Simulation summary

formula, space group, theory, calculated least direct gap [eV], lab value
tetragonal La2MoO6, I-42m, HSE06 hybrid DFT, 5.15, "band gap = 3.65 eV (powder, absorption edge from reflection spectrum)"